{"compound": "silicon sesquioxide", "space_group": "Cmcm, no. 63", "method": "LDA", "formation enthalpy [eV per atom]": -2.30}
{"compound": "VCdAgO4", "space_group": "Pnma, no. 62", "system": "uniaxial strain ε = -3.6% along [001]", "method": "PBE+U", "harmonic average of the effective mass of holes over crystal directions [mₑ]": 1.794}
{"compound": "titanium digermanide", "space_group": "Immm, no. 71", "method": "PET-OMat-S (machine-learned potential)", "formation enthalpy [eV per atom]": -0.28}
{"compound": "GaGe", "space_group": "F-43m, no. 216", "system": "fixed SnGe cell", "method": "MACE-MPA-0 (machine-learned potential)", "G_Hill [GPa]": 15.15, "aggregate Young's modulus Y (VRH) [GPa]": 36.62, "elastic tensor component C11 [GPa]": 33.01, "elastic tensor component C12 [GPa]": 14.88, "elastic tensor component C44 [GPa]": 21.38}
{"compound": "Nb3Ru2N5", "space_group": "R-3m, no. 166", "system": "under 3 GPa", "method": "LDA", "density of states within about 0.2 eV of the Fermi energy [states/eV per atom]": 0.346}
{"compound": "Ni2CoFe", "space_group": "Pmm2, no. 25", "system": "uniaxially strained by +1% along [001], zero transverse strain", "method": "r2SCAN", "net spin moment [μ_B/atom]": 1.52}
{"compound": "Al2PtRh", "space_group": "P4/mmm, no. 123", "system": "(001) biaxial strain, ε = -2.25%", "method": "r2SCAN", "density of states within about 0.2 eV of the Fermi energy [states/eV per atom]": 0.516, "average vF [10⁵ m/s]": 4.919, "E_strained − E_unstrained [meV/atom]": 11.81, "average in-plane stress (tensile positive) [GPa]": -0.805}
{"compound": "indium nitride", "space_group": "F-43m, no. 216", "system": "(001) biaxial strain, ε = -2%", "method": "LDA", "average volume per atom [Å³/atom]": 14.9, "measured": "unstrained InN (P63mc): volume 15.39 Å³/atom (diffraction)"}
{"compound": "molybdenum ditelluride", "system": "2D form, isotropic in-plane strain of +4%", "method": "PBEsol", "E_strained − E_unstrained [meV/atom]": 35.49, "average in-plane stress (tensile positive) [N/m]": 3.800}
{"compound": "ZnCs4Cl6", "space_group": "Im-3m, no. 229", "method": "PBE", "formation enthalpy [eV per atom]": -1.74}
{"compound": "bcc cobalt", "method": "PBEsol", "average volume per atom [Å³/atom]": 10.6, "measured": "Co (Fm-3m): volume 11.17 Å³/atom (diffraction)"}
{"compound": "ZrTaTi2Si4", "space_group": "Pmmm", "method": "LDA", "average volume per atom [Å³/atom]": 15.1}
{"compound": "Al2YSc4N7", "space_group": "R3m, no. 160", "method": "PET-OMat-S+D3(BJ) (machine-learned potential)", "lowest zone-center optical phonon frequency (negative if imaginary) [cm-1]": 88.64}
{"compound": "PbIn4Si", "space_group": "R3m, no. 160", "method": "MACE-MPA-0 (machine-learned potential)", "elastic tensor component C44 [GPa]": 14.42, "Poisson's ratio (Hill)": 0.428, "longitudinal sound speed in the polycrystalline material [km s⁻¹]": 2.359, "speed of sound (shear waves, polycrystal) [km s⁻¹]": 0.838, "θD from the mean sound velocity [K]": 93.08}
{"compound": "LiCaSn2", "space_group": "F-43m", "method": "MACE-MPA-0 (machine-learned potential)", "formation enthalpy [eV per atom]": -0.27}
{"compound": "ordered GaTe0.5Se0.5", "space_group": "R3m, no. 160", "system": "-2.25% (0001) biaxial strain, out-of-plane dimension fixed", "method": "r2SCAN+D3(BJ)", "E_strained − E_unstrained [meV/atom]": 10.51, "average in-plane stress (tensile positive) [GPa]": -2.824}
{"compound": "ordered Ge2.5Si0.5N4", "space_group": "R-3m, no. 166", "system": "(0001) biaxial strain, ε = -0.8%", "method": "PBEsol", "E_strained − E_unstrained [meV/atom]": 2.511, "average in-plane stress (tensile positive) [GPa]": -5.210}
{"compound": "SnSi2N4", "space_group": "Imma, no. 74", "method": "GFN1-xTB (tight binding)", "average volume per atom [Å³/atom]": 9.7}
{"compound": "hcp Al", "space_group": "P63/mmc", "method": "TPSS", "D(EF) [states/eV per atom]": 0.421}
{"compound": "boron nitride", "system": "2D form, uniaxially strained by -2.4% along a shortest lattice vector", "method": "PET-MAD-S 1.6 (machine-learned potential)", "lowest zone-center optical phonon frequency (negative if imaginary) [cm-1]": 694.0}
{"compound": "Al2Cu3Rh3", "space_group": "R-3m, no. 166", "method": "SevenNet-l3i5 (machine-learned potential)", "average volume per atom [Å³/atom]": 13.6}
{"compound": "W4SeS7", "space_group": "Cm", "system": "-2.4% biaxial strain in the (100) plane", "method": "PBE+D3(BJ)", "average volume per atom [Å³/atom]": 17.0}
{"compound": "beta-indium monoselenide", "space_group": "P63/mmc, no. 194", "method": "PBE0", "calculated bandgap energy [eV]": 1.78, "measured": "band gap 1.34 eV (12 K, photoluminescence)"}
{"compound": "AuAg2Cl3", "space_group": "P-3m1, no. 164", "method": "PBEsol", "average volume per atom [Å³/atom]": 20.2}